We ran DFT-PBE on the (110) surface of zinc-blende SnC [F-43m] (7.2 Å film, hydrogen-capped) and found that its valence band maximum below the vacuum level is 4.62 eV. In experiments on InS (Pnnm), the band gap is 1.9 eV (single crystal, 300 K, optical measurements). When InS [No. 187] is calculated with HSEsol, the calculated energy gap is 1.51 eV. We ran DFT-PBEsol on a gallium-for-germanium substitution in a sheet of GeSb2Te4 (1-in-4 replacement) (remark: doubtful) and found that its substitution energy E_sub is 0.06 eV. We ran DFT-HSE06 on a (0001) film of Al2O3 (slab thickness of about 9 Å) and found that its calculated energy gap is 6.47 eV. We ran DFT-r2SCAN on neutral hydrogen at an interstitial site in Ti5MoIr6 [No. 6] (24-site supercell, all Δμ = 0 relative to the elemental phases) and found that its formation energy is 0.02 eV. When a sheet of FeS [P4/nmm] (3 layers) is calculated with DFT (LDA) (remark: doubtful), the density of states N(E) averaged over approximately E_F ± 0.2 eV is 0.500 states/eV per atom. When the (010) surface of InGaAlP3 [Imm2] (6.0 Å film) is calculated with DFT-r2SCAN, the valence band maximum below the vacuum level is 5.56 eV. When SnGe4Se2Te3 [No. 8] is calculated with DFT-PBEsol, the unit-cell edge length a is 7.295 Å, the lattice constant b is 4.118 Å, the c-axis lattice parameter is 16.96 Å, the crystal density is 6.249 g/cm³, the mean nearest-neighbour distance is 2.754 Å and the conventional unit-cell parameter β is 97.61 °. When Ti5Si3 (P63/mcm) is measured, a = 7.448, c = 5.114 Å (hexagonal). When Ti5Si3 [No. 193] is calculated with DFT-PBEsol, the unit-cell edge length a is 7.401 Å and the c-axis lattice parameter is 5.070 Å. When CaMgO4 [P21/c] is calculated with DFT-PBEsol (remark: doubtful), the CBM effective mass is 2.47 m_e. When the (11-20) surface of WZ InP (8.4 Å thick layer) is calculated with DFT-PBE, the mean nearest-neighbour distance is 2.538 Å, the geometric slab thickness excluding atomic radii is 6.730 Å and the min. internuclear distance is 2.515 Å. When TaVC2 [No. 166] is calculated with DFT-PBE, the density of states N(E) averaged over approximately E_F ± 0.4 eV is 0.420 states/eV per atom. We ran PBE+D3(BJ) on a sheet of WMoS3Se [Pm] (2 layers) and found that its calculated energy gap is 0.99 eV. When a potassium-for-sodium substitution (site 1 of 2) in Na4LiF5 [No. 166] (1-in-12 replacement) is calculated with DFT-PBEsol, the unit-cell edge length a is 3.234 Å, the c-axis lattice parameter is 39.86 Å, the doped-site bond distance d_avg, averaged over the 6 nearest neighbours is 2.472 Å and the volumetric strain based on volume per atom is 3.510 %. When a neutral missing tellurium atom (next to 2 Lu and 4 Te) in a sheet of LuLaTe6 (cell size N_atoms = 32) is calculated with DFT-PBE (remark: doubtful), the workfunction is 5.00 eV. When the (100) surface of Co3Pd [No. 44] (6.4 Å thick layer) is calculated with DFT (LDA), the workfunction is 4.51 eV.